Task: estimate the DFT (LDA) result for KRbCd2O3 (space group R-3m).
Answer: calculated Eg 0.00 eV

Task: estimate the PBE+D3(BJ) result for ordered In2S1.5Te1.5 (space group Cm) ((100) plane strained biaxially by -3%).
Answer: calculated Eg 0.00 eV

Q: What does DFT-PBE give for Hf2Co21B6 (space group Fm-3m)?
A: The calculated Eg is 0.00 eV.

Q: What does GW (G₀W₀@PBE) give for ordered Zr0.5Ti0.5O2 (space group Pmma) ((001) plane strained biaxially by -4.5%)?
A: The calculated Eg is 4.22 eV.
As measured, unstrained Zr0.5Ti0.5O2 (alloy, Pbcn) has a band gap of 3.65 eV (diffuse reflectance at room temperature).

Task: estimate the GW (G₀W₀@PBE) result for BN (space group Fmm2) ((010) plane strained biaxially by +1.2%).
Answer: calculated Eg 4.83 eV
Experimentally, unstrained BN (hexagonal, P63/mmc) has a band gap of 5.95 eV.

Task: estimate the DFT-PBEsol result for TaMn2 (space group P63/mmc) (under biaxial strain of +1.6% in the (0001) plane, other dimensions fixed).
Answer: calculated Eg 0.00 eV

Task: estimate the optB88-vdW result for a sheet of PbSe (in-plane strain: +1.2%, biaxial).
Answer: calculated Eg 1.44 eV

Task: estimate the B3LYP result for ZrSiO4 (space group F-43m).
Answer: calculated Eg 6.64 eV
When ZrSiO4 (body-centred tetragonal, I41/amd) is measured, the band gap is 6.5 eV (approximate experimental value).

Q: What does PBE0 give for ordered AlP0.25As0.75 (space group Pc)?
A: The calculated Eg is 2.81 eV.

Q: What does GW (G₀W₀@PBE) give for alpha-WO3 (space group P4/nmm) (+2.25% uniaxial strain parallel to [001])?
A: The calculated Eg is 1.17 eV.
In experiments on unstrained WO3 (phase not stated), the band gap is 2.7 eV (indirect, approximate).

Task: estimate the HSE06@PBE result for CsHSO4 (space group P21/c).
Answer: calculated Eg 7.19 eV

Task: estimate the r2SCAN+rVV10 result for Cu3Ti4O12 (space group Im-3) (at the lattice parameters of Cu3Sn4O12).
Answer: calculated Eg 0.00 eV

Q: What does r2SCAN+SOC give for ThPb (space group R-3m)?
A: The calculated Eg is 0.00 eV.

Task: estimate the vdW-DF-C09 result for ordered Sn0.2Si0.8C (space group P3m1).
Answer: calculated Eg 0.75 eV

Q: What does DFT-PBEsol give for TaW4 (space group Fmmm)?
A: The calculated Eg is 0.00 eV.

Task: estimate the DFT-PBEsol result for ordered Ge1.5Si1.5N4 (space group Pm) (under biaxial strain of +1.5% in the (001) plane, other dimensions fixed).
Answer: calculated Eg 2.96 eV